{"compound": "orthorhombic perovskite SrZrO3", "space_group": "Pnma", "method": "HSE06", "computed Eg (direct) [eV]": 5.37}
{"compound": "scandium carbide (Sc4C)", "space_group": "P-3m1", "method": "r2SCAN", "computed band-gap energy [eV]": 0.00}
{"compound": "vanadium hydride (V3H4)", "space_group": "Fd-3m", "method": "Meep, on r2SCAN", "365 nm extinction ratio as a wire-grid polarizer [dB]": 27.1, "wire-grid transmission for the passed polarisation at 365 nm [%]": 68}
{"compound": "sodium copper telluride (Na3CuTe2)", "space_group": "Pnma", "method": "HSE06", "computed Eg (direct) [eV]": 1.66}
{"compound": "Fe3Zn5", "space_group": "Cmmm", "system": "(110) surface", "method": "r2SCAN", "electron work function [eV]": 4.45}
{"compound": "BaSi6N8", "space_group": "Imm2", "method": "an optimally tuned hybrid (PBE-based)", "short-range HFX fraction αSR (tuned) [%]": 26.3, "spread of the Wannier function used for tuning [Å²]": 1.66}
{"compound": "LaGaGeH", "space_group": "P3m1", "system": "(11-20) face", "method": "r2SCAN+rVV10", "electron work function [eV]": 3.61}
{"compound": "Ca3YPd4 intermetallic", "space_group": "P4/mmm", "method": "r2SCAN", "net spin moment [μB per atom]": 0.00}
{"compound": "CaBr2·2H2O", "space_group": "Pbcn", "method": "HSE06", "computed band-gap energy [eV]": 5.94}
{"compound": "La(CN2)Cl", "space_group": "P21/m", "method": "r2SCAN", "formation energy per atom [eV atom⁻¹]": -1.47}
{"compound": "ordered Mg0.5Hg0.5Te", "space_group": "I-42d", "system": "temperature: 300", "method": "Boltzmann equation in r2SCAN+rVV10", "directionally averaged lattice thermal conductivity κL at 300 K from the r2SCAN phonon BTE [W/m-K]": 0.70, "smallest principal value of the lattice thermal conductivity tensor at 300 K from the Boltzmann transport equation with r²SCAN [W/m-K]": 0.68, "max/min LTC anisotropy at 300 K (DFT-r2SCAN + BTE)": 1.08, "mean ratio of phonon line width to phonon frequency at 300 K (DFT-BTE, r2SCAN) [%]": 5.00, "wave-like tunneling fraction of the lattice thermal conductivity at 300 K from the Boltzmann transport equation with r2SCAN [%]": 12.00}
{"compound": "Cu5Au4Al intermetallic", "space_group": "P-1", "system": "(10-1) face", "method": "r2SCAN", "surface energy σ [J m⁻²]": 1.23}
{"compound": "LiNbO3-type ZnSnO3", "space_group": "R3c", "method": "HSE06", "frequency of the highest optical mode at Γ calculated with the HSE06 hybrid functional, neglecting LO–TO splitting [cm-1]": 716, "band strength A of the most intense infrared absorption with the HSE06 hybrid functional [km/mol per formula unit]": 1379, "HSE06 total integrated infrared absorption intensity per unit volume [km/mol per Å³]": 62.18, "strongest IR line intensity normalized to the sum of all IR intensities, calculated with HSE06 [%]": 40, "strongest IR-active phonon frequency from the HSE06 hybrid functional [cm-1]": 413}
{"compound": "perovskite NdScO3", "system": "gap: G0W0, wavelength: 193, period: 100, width: 30, height: 150", "method": "r2SCAN with the gap of G0W0 from r2SCAN, with independent particles", "real part of the film's complex refractive index at 193 nm": 2.45, "extinction coefficient k of the film at 193 nm": 0.00}
{"compound": "indium gallium nitride (InGa2N3)", "space_group": "Cmc2_1", "method": "r2SCAN with the gap of HSE06, with independent particles", "extinction coefficient k of the film at 248 nm": 0.39, "real part of the film's complex refractive index at 248 nm": 2.62}
{"compound": "ordered Cd0.2Zn0.8Te", "space_group": "I-4m2", "method": "r2SCAN+rVV10", "formation energy per atom [eV atom⁻¹]": -0.52}
{"compound": "ZnMnSi2O6", "space_group": "P2_1/c", "system": "(120) face", "method": "r2SCAN+U", "surface energy σ [J m⁻²]": 1.05}
{"compound": "HgNiF6", "space_group": "R-3", "method": "r2SCAN+U", "G-modulus [GPa]": 14, "Young modulus [GPa]": 38}
{"compound": "chalcopyrite AgGaS2", "measured": "thermal conductivity = 1.5 W/(m K) (in the basal plane, 300 K), thermal conductivity = 1.4 W/(m K) (along c, 293 K)", "method": "r2SCAN", "r2SCAN-BTE κl ∥ a at 300 K [W/m-K]": 1.09, "component of the lattice thermal conductivity tensor along b at 300 K (DFT-r2SCAN, BTE) [W/m-K]": 1.09, "c-axis κ_lat at 300 K from first-principles Boltzmann transport (r²SCAN) [W/m-K]": 0.94, "cutoff MFP giving half of the total lattice thermal conductivity at 300 K by the BTE with the r2SCAN meta-GGA [nm]": 12.8, "lattice contribution to the thermal conductivity at 300 K (directional average, single isotope per element, r2SCAN + BTE) [W/m-K]": 1.04, "r2SCAN BTE 4ph share of heat-carrying phonon scattering at T = 300 K [%]": 32.1}
{"compound": "Ca2AsI", "space_group": "R-3m", "system": "element: Ca", "method": "r2SCAN, harmonic", "minimum optical phonon frequency at q = 0 (r2SCAN, imaginary given as negative) [cm-1]": 60, "largest vibrational wavenumber at the Brillouin-zone centre (r2SCAN, LO shift omitted) [cm-1]": 233, "r2SCAN frequency of the softest cell-doubling mode (imaginary shown as negative) [cm-1]": 43, "r2SCAN most negative phonon frequency (0 if no imaginary modes) [cm-1]": 0, "highest phonon frequency calculated with r2SCAN [cm-1]": 255, "average phonon frequency (r2SCAN) [cm-1]": 133}
{"compound": "Ti4In2CO", "space_group": "P-3m1", "method": "r2SCAN", "G-modulus [GPa]": 87, "Young modulus [GPa]": 214}
{"compound": "Ba8La intermetallic", "space_group": "I4/mmm", "method": "r2SCAN", "bulk modulus B0 [GPa]": 9}
{"compound": "Sc2Fe3Al intermetallic", "space_group": "R-3m", "method": "r2SCAN", "average volume per atom [Å³/atom]": 15.3}
{"compound": "ordered Hf0.5Zr2.5Zn2", "space_group": "P4/mmm", "method": "r2SCAN", "G-modulus [GPa]": 50, "Young modulus [GPa]": 130}
{"compound": "spinel CdCr2S4", "method": "r2SCAN", "computed Eg (direct) [eV]": 1.43}
{"compound": "delta-WN", "space_group": "P-6m2", "system": "(0001) surface", "method": "r2SCAN", "surface energy σ [J m⁻²]": 0.06}
{"compound": "copper cadmium aluminum sulfide (CuCdAlS3)", "space_group": "Cm", "method": "TASK", "computed difference between the minimum direct gap and the fundamental gap with the TASK functional [eV]": 0.01}
{"compound": "gallium zirconium nitride (GaZr3N2)", "space_group": "P6_3/mmc", "system": "(10-10) face", "method": "r2SCAN", "electron work function [eV]": 3.24}
{"compound": "Sr(IO3)2·H2O", "space_group": "P2_1/c", "system": "gap: own, wavelength: 589, thickness: 500", "method": "r2SCAN with independent particles and r2SCAN0's gap, where absorption reaches 1 per μm", "photon energy at which the absorption coefficient reaches 1 μm⁻¹ [eV]": 6.53}
{"compound": "thorium aluminum germanide (Th4AlGe)", "space_group": "I422", "system": "(112) face", "method": "r2SCAN+rVV10", "surface energy σ [J m⁻²]": 1.50}
{"compound": "Lu2O3", "space_group": "Ia-3", "measured": "band gap = 5.5 eV (optical edge)", "method": "DD-r2SCANH with spin-orbit coupling", "computed band-gap energy [eV]": 6.44}
{"compound": "indium selenide (In5Se8)", "space_group": "F-43m", "method": "Meep, on r2SCAN+rVV10", "193 nm extinction ratio as a wire-grid polarizer [dB]": 23.6, "wire-grid transmission for the passed polarisation at 193 nm [%]": 29}